{"formula": "rhombohedral Al2PAs", "sg": "R3m, #160", "xc": "DFT-HSE06", "computed band gap [eV]": 2.07}
{"formula": "HfTiV2O8", "sg": "P1", "xc": "HSEsol", "computed band gap [eV]": 1.93}
{"formula": "trigonal Cd2SeTe(11-20)", "sg": "P3m1, #156", "case": "8.9 Å film", "xc": "HSE06@PBE", "computed band gap [eV]": 2.25}
{"formula": "monoclinic Zn2SSe(010)", "sg": "Cm, #8", "case": "3.9 Å film", "xc": "DFT-PBEsol", "computed band gap [eV]": 2.63}
{"formula": "monoclinic Na2O6IBr", "sg": "P2_1, #4", "xc": "HSE03", "computed band gap [eV]": 5.04}
{"formula": "Sn6MgZnO8", "case": "sheet", "xc": "DFT-PBEsol", "computed band gap [eV]": 2.61}
{"formula": "tetragonal caesium superoxide(001)", "case": "10.7 Å film", "xc": "DFT-PBEsol", "computed band gap [eV]": 0.00}
{"formula": "monoclinic PtTiSe3Te", "sg": "Pm, #6", "case": "atomically thin sheet, 1 layer", "xc": "rev-vdW-DF2", "computed band gap [eV]": 0.00}
{"formula": "monoclinic Zn5S4Se(010)", "sg": "Cm, #8", "case": "7.7 Å film", "xc": "GLLB-SC", "computed band gap [eV]": 4.14}
{"formula": "orthorhombic NbTaP2(010)", "sg": "Imm2, #44", "case": "8.3 Å film", "xc": "DFT-PBEsol", "computed band gap [eV]": 0.00}
{"formula": "rhombohedral Al2GaIn2As5", "sg": "R3m, #160", "xc": "r2SCAN+rVV10", "computed band gap [eV]": 0.60}
{"formula": "La3Y3Nb2O14", "sg": "Pm", "xc": "DFT-PBEsol", "computed band gap [eV]": 2.94}
{"formula": "monoclinic Y2O3", "sg": "C2/m", "xc": "DFT-HSE06", "computed band gap [eV]": 5.65, "observed": "Y2O3 (cubic bixbyite, Ia-3): optical gap 5.71 eV (powder, diffuse reflectance)"}
{"formula": "rock-salt sodium bromide", "xc": "DFT-r2SCAN", "computed band gap [eV]": 4.98, "observed": "band gap 7.1 eV"}
{"formula": "β-YDS(110)", "sg": "C2/m, #12", "case": "5.4 Å film", "xc": "PBE0@PBE", "computed band gap [eV]": 6.22}
{"formula": "trigonal MoSSe", "sg": "P-3m1, #164", "case": "atomically thin sheet, 1 layer", "xc": "r2SCAN+D3(BJ)", "computed band gap [eV]": 1.67, "observed": "MoSSe (P3m1): band gap 1.96 eV (film, 1 layer, 13 K, scanning tunnelling spectroscopy)"}
{"formula": "tetragonal Nb2SiC(110)", "sg": "P4/mmm, #123", "case": "9.7 Å film", "xc": "DFT-PBE", "computed band gap [eV]": 0.00}
{"formula": "monoclinic GaAl2In5Te8", "sg": "C2, #5", "xc": "DFT-r2SCAN", "computed band gap [eV]": 0.52}
{"formula": "Ga2TeSe", "sg": "P-3m1", "case": "sheet, 2 layers", "xc": "PBE0@PBE", "computed band gap [eV]": 2.36, "observed": "GaTe0.5Se0.5 (alloy, monoclinic, C2/m): band gap 1.8 eV (nanostructure, photoluminescence)"}
{"formula": "KO4Cl", "case": "(001) surface slab, about 7 Å thick", "xc": "HSE06@PBE", "computed band gap [eV]": 7.42}
{"formula": "wurtzite indium monoarsenide(10-10)", "sg": "P6_3mc, #186", "case": "7.6 Å film", "xc": "DFT-PBE", "computed band gap [eV]": 0.79, "observed": "InAs (wurtzite, P63mc): band gap 0.48 eV (nanostructure, 10 K, polarized photocurrent spectroscopy)"}
{"formula": "TaMo2", "sg": "Cmcm", "case": "(001) surface, 6.7 Å film", "xc": "DFT-PBEsol", "computed band gap [eV]": 0.00}
{"formula": "Ca6SiCO2", "sg": "Fm-3m", "xc": "HSEsol", "computed band gap [eV]": 0.59}
{"formula": "Ge3H", "case": "atomically thin sheet, with F for the outermost H", "xc": "DFT-r2SCAN", "computed band gap [eV]": 0.54}
{"formula": "tetragonal BeLiAs(001)", "sg": "P4/nmm, #129", "case": "6.1 Å film", "xc": "PBE0@PBE", "computed band gap [eV]": 2.57}
{"formula": "trigonal CdMgSSe", "sg": "P3m1, #156", "xc": "rSCAN", "computed band gap [eV]": 1.97}
{"formula": "monoclinic SrC2N2S2", "sg": "C2/c, #15", "xc": "PBE0", "computed band gap [eV]": 5.65}
{"formula": "α-quartz silicon(IV) oxide", "xc": "r2SCAN0+D4", "computed band gap [eV]": 8.82, "observed": "band gap 9.0 eV (quartz, approximate)"}
{"formula": "1T-stannic selenide", "xc": "DFT-r2SCAN", "computed band gap [eV]": 0.60, "observed": "band gap 1.0 eV (1T layered hexagonal (trigonal), optical absorption)"}
{"formula": "BaSnF4", "sg": "P4/nmm", "xc": "DFT-HSE06", "remark": "doubtful: the step to a band edge, which was taken from another method's bands, may not hold here", "computed band gap [eV]": 4.52}
{"formula": "TiO2(B)", "sg": "C2/m", "case": "(100) surface, 11.7 Å film", "xc": "SCAN", "computed band gap [eV]": 3.23, "observed": "TiO2 (TiO2 (B), C2/m): band gap 3.0 eV (n-type)"}
{"formula": "BaSr3O2I4", "sg": "Cm", "xc": "HSE06@PBE", "computed band gap [eV]": 4.41}